Simulation summary

Calculations on Ga2STe2 (Imm2, no. 44) with SCAN+rVV10 yield a computed min. direct gap of 1.734 eV.
With hybrid DFT (HSE06), we obtain for Zn2Cd2BeS5 (Imm2, no. 44) a computed min. direct gap of 2.876 eV.
With DFT (r2SCAN), we obtain for AlGa3Mg2O8 (R3m, no. 160) (-2.25% biaxial strain in the (0001) plane, other dimensions held) a computed min. direct gap of 4.318 eV.
With hybrid DFT (HSE06), we obtain for MgHgZnSe3 (Pmm2) a computed min. direct gap of 1.475 eV.
Calculations on Sc2In2YN5 (R3m) with hybrid DFT (HSE06) yield a computed min. direct gap of 2.805 eV.
Calculations on AgCs5Br4 (I4/mmm, no. 139) with r2SCAN-L yield a computed min. direct gap of 1.763 eV.
Calculations on GaInCu2S4 (I-4, no. 82) (+3.6% shear strain between [001] and [110]) with HISS yield a computed min. direct gap of 2.332 eV, an elastic strain energy of 3.855 meV per atom and a τ of 1.719 GPa.
With PBE0-1/3, we obtain for SiGe (P-6m2, no. 187) a computed min. direct gap of 2.311 eV.
With DFT (LDA), we obtain for BiAuCaSr (F-43m, no. 216) a computed min. direct gap of 0.281 eV.
Calculations on Lu2Si2O7 (C2/m, no. 12) (at 16 GPa) with PBE0-1/3 yield a computed min. direct gap of 8.303 eV. In experiments on Lu2Si2O7 (C2/m) at ambient pressure, the optical gap is 7.15 eV (10 K, exciton peak in synchrotron VUV luminescence excitation).
With mBEEF, we obtain for SnAg2MgS4 (P-42m, no. 111) a computed min. direct gap of 1.067 eV.
With hybrid DFT (HSE06), we obtain for AlSc2N3 (C2/m, no. 12) (+0.75% shear strain between [010] and [100]) a computed min. direct gap of 2.421 eV, an elastic strain energy of 0.259 meV per atom and a τ of 1.071 GPa.
Calculations on TaNaN2 (R-3m, no. 166) (at 10 GPa) with GW (G₀W₀@PBE) yield a computed min. direct gap of 2.757 eV.
Calculations on In2GaAl3N6 (P31m) with DSH yield a computed min. direct gap of 3.213 eV.
With SCAN, we obtain for CdAsP (I212121) a computed min. direct gap of 1.393 eV.
With hybrid DFT (HSE06), we obtain for InAl3Sb2As2 (Cm) (+1.6% biaxial strain in the (010) plane, other dimensions held) a computed min. direct gap of 0.450 eV, an elastic strain energy of 6.167 meV per atom and a mean in-plane stress (negative in compression) of 2.186 GPa.